First-principles data

compound, space group, system, functional, remark, result, measured
triclinic V2Ni8AlGa, "P-1, #2", -, r2SCAN+rVV10, -, electronic DOS in a window of about ±0.4 eV centered on the Fermi energy 0.793 states/eV per atom, -
monoclinic HfZr2TaSe8, "C2/m, #12", "P incorporated on the Se sublattice (PSe) (site 4 of 4), 1-in-16 replacement", r2SCAN+D3(BJ), -, substitution energy E_sub 1.86 eV, -
scheelite-type LuVO4, I41/a, "Ta substituting for V, 1 in 4", vdW-DF2, -, calculated largest energy gap near the Fermi level 2.639 eV; calculated HOMO-LUMO gap 2.639 eV, undoped LuVO4 (I41/amd): band gap = 3.87 eV (luminescence excitation spectra)
orthorhombic TiTaCo2Al4, "Pmm2, #25", "neutral vacancy on the Ti sublattice (VTi), 32-atom cell, chemical potentials of the pure elements", MACE-MPA-0 (machine-learned potential), -, defect formation enthalpy ΔHf 2.71 eV, -
beta-Mg2Si, -, "Pt incorporated on the Mg sublattice (PtMg), 1-in-16 replacement", hybrid DFT (HSE06), doubtful: it includes the strain energy of another functional's geometry, substitution energy E_sub 0.17 eV, -
LaRu2SiAs, I4mm, "(100) surface, 10.5 Å film", DFT (r2SCAN), -, work function Φ 4.04 eV, -
trigonal RhCo3Pt2, "P-3m1, #164", -, DFT (r2SCAN), -, E_form -0.03 eV/atom, -
tetragonal TiPd2, "I4/mmm, #139", "Sn incorporated on the Ti sublattice (SnTi), 1-in-9 replacement", DFT (r2SCAN), -, lattice parameter a 3.254 Å; unit-cell edge length c 8.713 Å; average distance from the dopant site to its 14 nearest neighbors 2.926 Å; relative change in volume per atom 1.004 %, -
TiW3N4, Imm2, "neutral N vacancy (next to 2 Ti and 4 W), 32-atom cell, from the pure elements", DFT (PBEsol), -, defect formation enthalpy ΔHf 2.36 eV, -
trigonal AsSCl, "P3m1, #156", -, TASK, -, electron band mass 0.68 m_0, -
tetragonal AgCu2, "I4/mmm, #139", "neutral vacancy on the Ag sublattice (VAg), 27-atom simulation cell", DFT-LDA, -, electronic DOS in a window of about ±0.4 eV centered on the Fermi energy 0.290 states/eV per atom, -
orthorhombic Sr5CaAs4P2, "Amm2, #38", -, DFT (r2SCAN), -, E_form -1.28 eV/atom, -
trigonal Ni2InGa2, "P-3m1, #164", -, DFT (PBEsol), -, electronic DOS in a window of about ±0.2 eV centered on the Fermi energy 0.322 states/eV per atom, -
monoclinic HgC4N2H4Br2, "C2/m, #12", -, HSE06+D3, -, lattice parameter a 12.50 Å; unit-cell edge length b 8.006 Å; unit-cell edge length c 3.984 Å, -
monoclinic TiRuO3, "P21/m, #11", "(100)-oriented surface, 10.4-Å-thick slab", PBEsol+U, doubtful: it includes the strain energy of another functional's geometry, surface energy σ 1.28 J m-2, -
TiRuRhZn, P4mm, "(110) surface, 6.5 Å film", DFT (PBEsol), -, calculated bandgap energy 0.00 eV, -